[DFT (PBEsol)] tetragonal AgCo2Mo (P4/mmm): mean atomic volume = 12.8 A^3/atom
[PET-OMat-S (machine-learned potential)] rhombohedral NaNCO (R3m), at p = 2 GPa: mean atomic volume = 13.8 A^3/atom [expt.: NaNCO (R3m) at ambient pressure: volume = 13.93 Å³/atom (diffraction)]
[PET-MAD-S 1.6+D3(BJ) (machine-learned potential)] cubic dimagnesium silicide, (001) in-plane biaxial strain of -2.4%: mean atomic volume = 20.0 A^3/atom [expt.: unstrained Mg2Si (Fm-3m): volume = 21.34 Å³/atom (diffraction)]
[MEAM (force field)] wurtzite AlN (P63mc), -2.25% biaxial strain in the (0001) plane: mean atomic volume = 10.2 A^3/atom [expt.: unstrained AlN (P63mc): volume = 10.43 Å³/atom (diffraction)]
[DFT (PBEsol)] hcp Y (P63/mmc), +0.75% biaxial strain in the (11-20) plane: mean atomic volume = 31.7 A^3/atom [expt.: unstrained Y (P63/mmc): volume = 33.01 Å³/atom (diffraction)]
[DFT (PBEsol)] rhombohedral Sc3GaN4 (R-3m): mean atomic volume = 10.7 A^3/atom
[SevenNet-0 (machine-learned potential)] delta′-NbN (P63/mmc), +2% biaxial strain in the (0001) plane: mean atomic volume = 11.1 A^3/atom [expt.: unstrained NbN (P63/mmc): volume = 10.55 Å³/atom (diffraction)]
[PET-MAD-S 1.6 (machine-learned potential)] rock-salt yttrium monoselenide (Fm-3m), (001) in-plane biaxial strain of +1%: mean atomic volume = 24.3 A^3/atom [expt.: unstrained YSe (Fm-3m): volume = 23.76 Å³/atom (diffraction)]
[DFT (LDA)] cubic InLu3C (Pm-3m): mean atomic volume = 20.2 A^3/atom
[GFN1-xTB (tight binding)] hexagonal carborundum (SiC) (P-6m2): mean atomic volume = 9.8 A^3/atom [expt.: SiC (R3m): volume = 10.35 Å³/atom (diffraction)]
[PW91] α-lithium gallium oxide: mean atomic volume = 9.2 A^3/atom [expt.: LiGaO2 (Pna21): volume = 10.75 Å³/atom (diffraction)]
[MACE-MPA-0 (machine-learned potential)] AlB2-type vanadium diboride (P6/mmm): mean atomic volume = 7.8 A^3/atom [expt.: volume = 7.82 Å³/atom (diffraction)]